{"formula": "Ag₂InBS₄", "sg": "I4̄", "xc": "GW (G₀W₀@HSE06)", "calculated Eg [eV]": 2.43}
{"formula": "lanthanum niobium oxide (LaNbO₄)", "sg": "I4₁/a", "xc": "HSE06 hybrid DFT", "calculated Eg [eV]": 5.89, "measured": "LaNbO4 (monoclinic fergusonite, C2/c): band gap = 4.35 eV (powder, UV-vis diffuse reflectance)"}
{"formula": "ordered MgSe₀.₅Te₀.₅", "sg": "R3̄m", "case": "+1% uniaxial strain along [1-100], other dimensions held", "xc": "DD-RSH-CAM", "calculated Eg [eV]": 1.17}
{"formula": "RbYSnBr6", "sg": "P312", "xc": "r2SCAN+SOC", "calculated Eg [eV]": 3.57}
{"formula": "intermetallic LaCuGa₂Al", "sg": "I4̄m2", "case": "on the lattice of LaAgGa2Al", "xc": "HSE06 hybrid DFT", "calculated Eg [eV]": 0.00}
{"formula": "scandium bismuth sulfide (ScBiS₂)", "sg": "C2/c", "case": "-2.4% uniaxial strain along [010]", "xc": "HSE06 hybrid DFT", "calculated Eg [eV]": 0.00}
{"formula": "ordered NaBeAs₀.₇₅P₀.₂₅", "sg": "I4mm", "xc": "HSE06 hybrid DFT", "calculated Eg [eV]": 2.03}
{"formula": "titanium tungsten nitride (Ti₃WN₂)", "sg": "Imma", "xc": "GGA-PBEsol", "calculated Eg [eV]": 0.00}
{"formula": "ordered LuHf₀.₅Zr₀.₅NO₂", "sg": "C2", "xc": "rev-vdW-DF2", "calculated Eg [eV]": 2.43}
{"formula": "β-V2O5", "sg": "P21/m", "xc": "SCAN+rVV10", "calculated Eg [eV]": 1.75, "measured": "V2O5 (Pmmn): band gap = 2.3 eV"}
{"formula": "strontium aluminum niobium oxide (Sr₂AlNbO₆)", "sg": "Fm3̄m", "case": "+1.6% uniaxial strain along [110]", "xc": "GGA-PBEsol", "calculated Eg [eV]": 2.98}
{"formula": "Ga2Al3P3Sb2", "sg": "R3m", "case": "on the lattice of Ga2Al3P3As2", "xc": "r2SCAN+SOC", "calculated Eg [eV]": 0.00}
{"formula": "YIr2B2", "sg": "Fddd", "xc": "GGA-PBEsol", "calculated Eg [eV]": 0.00}
{"formula": "Ba2PtZnN", "sg": "P4/mmm", "xc": "r2SCAN meta-GGA", "calculated Eg [eV]": 0.00}
{"formula": "scandium aluminum nitride (ScAl₂N₃)", "sg": "I4̄m2", "case": "at 10 GPa", "xc": "WC", "calculated Eg [eV]": 2.28}
{"formula": "ordered In₀.₇₅Al₀.₂₅Sb₀.₇₅As₀.₂₅", "sg": "Pmm2", "xc": "r2SCAN meta-GGA", "calculated Eg [eV]": 0.28}
{"formula": "SrB₂C₂", "sg": "I4/mcm", "xc": "WC", "calculated Eg [eV]": 0.25}
{"formula": "FeAl2", "sg": "Fddd", "xc": "SOGGA", "calculated Eg [eV]": 0.16}
{"formula": "ZrSc3In2Al2", "sg": "I4mm", "xc": "r2SCAN meta-GGA", "calculated Eg [eV]": 0.00}
{"formula": "MgCaO2", "sg": "R-3m", "xc": "HSE06 hybrid DFT", "calculated Eg [eV]": 6.01}
{"formula": "Mg2SnTe2Se2", "sg": "P2", "case": "at 6 GPa", "xc": "HSE06 hybrid DFT", "calculated Eg [eV]": 0.72}
{"formula": "RbMgSbI6", "sg": "P312", "xc": "SCAN", "calculated Eg [eV]": 2.68}
{"formula": "ordered Mg₀.₅Cd₀.₅Se", "sg": "P4̄m2", "case": "-1.2% biaxial strain in the (001) plane", "xc": "HSEsol", "calculated Eg [eV]": 2.32}
{"formula": "ordered Sc₀.₅Al₀.₅N", "sg": "I4₁/amd", "case": "+0.75% biaxial strain in the (001) plane", "xc": "AM05", "calculated Eg [eV]": 0.85}